Computed values

Sn2S3Se [Ima2], +0.5% biaxial strain in the (001) plane
functional: PET-OMat-S (machine-learned potential)
energy relative to the unstrained structure: 0.297 meV atom⁻¹
⟨σ_∥⟩ (tension positive): 0.382 GPa

triclinic CuC₂N₂S₂ [P1̄], biaxial ε_∥ = -1%, (010) plane
functional: PBE+D3(BJ)
mean atomic volume: 16.5 Å³ per atom
experiment: unstrained CuC2N2S2 (P-1): volume 17.25 Å³/atom (300 K, diffraction)

BiSb [Pm-3m]
functional: PBE
formation energy per atom: 0.19 eV per atom

orthorhombic BaSrHfSnO₆ [Pmmm]
functional: PBE
formation energy per atom: -2.75 eV per atom

hexagonal HfSi [P6₃/mmc]
functional: PBE
remark: doubtful: the k-mesh, or the interpolation on it, may be too coarse
density of states within about 0.2 eV of the Fermi energy: 0.327 states/eV per atom
average v_F: 4.772 10⁵ m/s

monoclinic Sn₃GeSi₂N₈ [Pm], external pressure of 4 GPa
functional: LDA
electron band mass: 0.30 m0

GaP
functional: PBE
theoretical electronic band gap: 1.58 eV
experiment: band gap 2.3 eV (p-type)

monoclinic ordered CdTe₀.₅Se₀.₅ [Cm], [010] axis strained uniaxially by +3%
functional: r²SCAN
electron band mass: 0.09 m0